Computed values

wurtzite CdSe (P6₃mc), +4.5% [112̄0]/[0001] shear strain; TPSS; average electron effective mass 0.08 m_0; vs lab value: unstrained CdSe (P63mc): electron mass 0.13 m_e (at Γ)
Hf2Sn3Se10 (C2/m); HSE06+D3(BJ); calculated band gap 0.4 eV
C₄H₆N₂Se₂Ge (Pmmn); DFT (r2SCAN); orientationally averaged electronic relative permittivity ε_r,∞ 2.902; directionally averaged long-wavelength refractive index 1.704
ordered Ta₀.₅Nb₀.₅I₃Br (C2), uniaxial strain ε = +0.75% along [010]; rVV10; elastic strain energy 0.371 meV/atom; uniaxial stress σ (positive in tension) 0.455 GPa
TaPtSe3Te (Cm), -1% biaxial strain in the (100) plane; r2SCAN+D3(BJ); N(E) within ~0.2 eV of E_F 0.555 states/eV per atom; elastic strain energy 1.928 meV/atom; average of the two in-plane principal stresses (tension taken as positive) -1.296 GPa
AgZn₂AlSe₄ (Pm); revM11; calculated band gap 5.7 eV
LiLuPtGe (F4̄3m); hybrid DFT (HSE06); ΔE_f -1.0 eV/atom
urea (CH₄N₂O) (P4̄2₁m), at a pressure of 6 GPa; HSE06+D3; cell volume per atom 7 Å^3/atom; vs lab value: CH4N2O (P-421m) at ambient pressure: volume 9.11 Å³/atom (293 K, diffraction)
TaCu₂Al (P4/mmm); DFT (r2SCAN); ΔE_f -0.1 eV/atom
MnAl₂ (P4/mmm); DFT (PBEsol); isotropic aggregate V_P 7.420 km s⁻¹; S-wave velocity of the polycrystalline material 4.484 km s⁻¹; Debye temperature derived from elastic moduli 590.8 K
Cs₂BaZn₂Te₄ (C2/m); BEEF-vdW; cell volume per atom 42 Å^3/atom
AlB6As7 (R3); PET-OMat-S (machine-learned potential); ΔE_f 0.0 eV/atom
monoclinic benzene (C₆H₆), at a pressure of 0.5 GPa; HSE06+D3; average electron effective mass 1.31 m_0
B₄P₂AsSb (P3m1); DFT (PBEsol); ΔE_f 0.0 eV/atom
AuCu₂GaS₄ (I4̄2m), ε_biax = +1% in the (001) plane; DFT (r2SCAN); cell volume per atom 19 Å^3/atom
Mg₂ScNi₉ (R3̄m), ε_biax = +2% in the (0001) plane; PET-OMat-S (machine-learned potential); cell volume per atom 13 Å^3/atom
Cr2Au3Cu (P4/mmm); DFT (PBEsol) (remark: not the ground state); N(E) within ~0.2 eV of E_F 0.793 states/eV per atom; spin polarization near the Fermi level 50.14 %; largest atomic spin magnetic moment 3.311 μB
ZrMo₂O₈ (P3̄m1), at a pressure of 6 GPa; rev-vdW-DF2; cell volume per atom 13 Å^3/atom; vs lab value: ZrMo2O8 (C2/c) at ambient pressure: volume 13.00 Å³/atom (diffraction)
Ag₂SiS₂Se (Imm2); PET-OMAD-S (machine-learned potential); ΔE_f -0.3 eV/atom
Zn4SSePo2 (I-42m), +1% uniaxial strain along [110]; DFT (PBEsol); cell volume per atom 26 Å^3/atom
SrMnZnAs (P4/nmm); DFT (PBEsol); elastic constant C13 36.92 GPa; elastic constant C33 85.91 GPa; elastic constant C44 10.04 GPa; largest atomic spin magnetic moment 1.811 μB; VRH Poisson's ratio 0.344; isotropic aggregate V_P 3.853 km s⁻¹
AgSnGaF6 (P3), +1.5% biaxial strain in the (0001) plane; hybrid DFT (HSE06); calculated band gap 5.0 eV
MoC (P6̄m2), cell parameters taken from VC; DFT (PBEsol); elastic constant C13 355.1 GPa; elastic constant C33 1359 GPa; elastic constant C44 386.4 GPa; VRH Poisson's ratio 0.260; isotropic aggregate V_P 10.28 km s⁻¹; S-wave velocity of the polycrystalline material 5.855 km s⁻¹; vs lab value: unstrained MoC (phase not stated): Poisson's ratio 0.2038 (298 K, sample density 7.60 g/cm3, not fully dense)
4H-SiC (P63mc), started as P63mc (form 1); DFT-LDA (remark: doubtful: it includes the strain energy of another functional's geometry); energy relative to the R3m phase -0.55 meV/atom
C₂₂H₁₉NOSe (P1), at a pressure of 1 GPa; HISS; calculated min. direct gap 3.477 eV
MoNi₃ (R3̄m); HSEsol; cell volume per atom 12 Å^3/atom; vs lab value: MoNi3 (Pmmn): volume 11.90 Å³/atom (diffraction)
Ta₄InSnC₂ (P6̄m2); GAM; ΔE_f -0.1 eV/atom
NbW₃S₇Te (P3m1); r2SCAN+D3(BJ); unit-cell parameter a 3.249 angstrom; c-axis lattice parameter 25.09 angstrom; volumetric mass density 7.213 g cm⁻³; average distance from each atom to its closest neighbor 2.450 angstrom
Sr₂Ca₂Sb₂S (I4/mmm), +2.25% [001]/[110] shear strain; GLLB-SC; hole eff. mass (directional harmonic avg.) 0.436 m_0
CrPt₂Ag (P4/mmm); DFT (r2SCAN); net magnetic moment μ 0.0 Bohr magnetons per atom
Au2AlGaSe4 (I-4); hybrid DFT (HSE06); calculated min. direct gap 0.762 eV; median ħω of optical transitions 5.232 eV
MnFe8Pd2Ni (Pmm2), +1.2% uniaxial strain along [001]; DFT (PBEsol) (remark: doubtful); cell volume per atom 12 Å^3/atom